DFT results

r2SCAN run on trigonal PbCdS2 in P3m1, under 2 GPa finished: cell length a = 4.125 angstrom, c-axis length = 7.781 angstrom, density ρ = 5.557 g/cm3, average nearest-neighbor distance ⟨d_NN⟩ = 2.584 angstrom
rVV10 run on monoclinic C5H8N4O4 in Cc, under 2 GPa finished: hole effective mass m_h* harmonically averaged over directions = 2.711 m₀
LDA run on gray arsenic, (0001) in-plane biaxial strain of +2.4%, no out-of-plane cell relaxation finished: minimum optical phonon frequency ω_min at the Γ point (imaginary modes negative) = 148.6 cm^-1
HSE06 run on TaNbC2 in P-6m2 finished: atomic volume = 11 Å3/atom
HSE06 run on Rb3RhO4 in I4/mmm, -2% uniaxial strain along [100] finished: maximum atom-resolved spin moment = 0.919 μB
HSE06+D3(BJ) run on SiS2 in Pa-3 (remark: doubtful: it includes the strain energy of another functional's geometry) finished: formation enthalpy = -0.4 eV atom⁻¹; vs observed: SiS2 (Ibam): formation enthalpy -250.6 kJ/mol (298 K)
PBEsol run on 2H-SiC in P63mc, started as wurtzite finished: atomic volume = 10 Å3/atom; vs observed: volume 10.34 Å³/atom (diffraction)
GW (G0W0 from r2SCAN) run on Pb4Se3Te, 2D sheet finished: calculated energy gap = 2.0 eV
PBEsol run on RuAl2 in I4/mmm finished: formation enthalpy = -0.7 eV atom⁻¹
HSE06 run on MnCl2 in Cmc21 finished: maximum atom-resolved spin moment = 4.622 μB
rMS-RPBEl run on hexagonal V4SnC2Se in P-6m2 finished: atomic volume = 13 Å3/atom
PBEsol run on monoclinic Ru2As3P in Pm, -1.2% biaxial strain parallel to (001) finished: E(ε) − E(0) = 6.144 meV atom⁻¹, average in-plane stress (σ_xx + σ_yy)/2 (tensile > 0) = -4.973 GPa
PBEsol run on monoclinic CuCoP2O7 in C2 finished: distance from cobalt to the closest atom in its first coordination shell = 1.945 angstrom, largest Co–ligand distance in the first coordination shell = 2.126 angstrom
PBEsol run on eitelite Na2MgC2O6 (remark: doubtful) finished: hole effective mass m_h* harmonically averaged over directions = 6.436 m₀
HSE06 run on trigonal In2AlN2As in P3m1, (0001) in-plane biaxial strain of +2%, no out-of-plane cell relaxation finished: calculated energy gap = 0.0 eV
PET-OMAD-S (machine-learned potential) run on tetragonal Cs2Cd2AsBi in P4mm finished: K_0 = 19 GPa